Q: What does HSEsol give for cubic perovskite RbMgF3 [Pm-3m]?
A: The calculated band gap is 9.41 eV.

Q: What does RPBE give for CsCl-type rubidium chloride (+3.6% uniaxial strain along [110])?
A: The volume is 35.4 Å³/atom.
As measured, unstrained RbCl (Fm-3m) has a volume of 35.63 Å³/atom (diffraction).

Task: estimate the GGA-PBEsol result for TiW₃C₂N₂ [P3m1] (-0.8% uniaxial strain along [1-100]).
Answer: lattice constant a 2.867 Å, lattice constant c 11.23 Å, density 13.46 g/cm³, mean distance to the nearest neighbour 2.150 Å, shortest distance from W to its first shell of neighbours 2.127 Å and longest distance from W to its first shell of neighbours 2.210 Å

Q: What does LDA give for Au₅Bi [R32]?
A: The calculated band gap is 0.00 eV.

Task: estimate the PW91 result for PtNi3Ge4 [Pm] (+1% biaxial strain in the (100) plane, other dimensions held).
Answer: density of states within about 0.2 eV of the Fermi level 0.376 states/eV per atom

Task: estimate the GGA-PBEsol result for Ti₃Zn [Pm-3m].
Answer: density of states within about 0.2 eV of the Fermi level 1.080 states/eV per atom

Task: estimate the GGA-PBEsol result for octalithium plumbate [R-3] (remark: without LO-TO splitting).
Answer: top optical phonon 610 cm-1

Q: What does r²SCAN give for AgCu₃O₂ [Cmce] (-2% biaxial strain in the (001) plane)?
A: The lattice constant a is 5.667 Å, the lattice constant b is 6.705 Å, the lattice constant c is 8.926 Å, the density is 6.473 g/cm³, the mean distance to the nearest neighbour is 1.882 Å and the shortest distance from O to its first shell of neighbours is 1.821 Å.

Task: estimate the GGA-PBE result for La4N2Se3 [Pnnm] (on the lattice of La4N2S3).
Answer: mean electron mass 0.89 m_e

Q: What does GFN1-xTB (tight binding) give for NbWMoS6 [Cm] (+1.5% biaxial strain in the (010) plane)?
A: The volume is 17.2 Å³/atom.

Q: What does GGA-PBEsol give for HfTi₂SiO₈ [Pmmm]?
A: The density is 5.706 g/cm³, the mean distance to the nearest neighbour is 1.908 Å, the lattice constant a is 2.958 Å, the lattice constant b is 6.483 Å, the lattice constant c is 6.530 Å and the mean distance from the Si site to its 6 nearest neighbours is 1.893 Å.

Q: What does SCAN give for WAsI [P-6m2] (at 1 GPa)?
A: The density of states at the Fermi level is 0.793 states/eV per atom.